{"formula": "TeOF₂", "sg": "P2₁", "xc": "r2SCAN+rVV10", "volume [Å³/atom]": 14.6, "experiment": "volume = 15.07 Å³/atom (diffraction)"}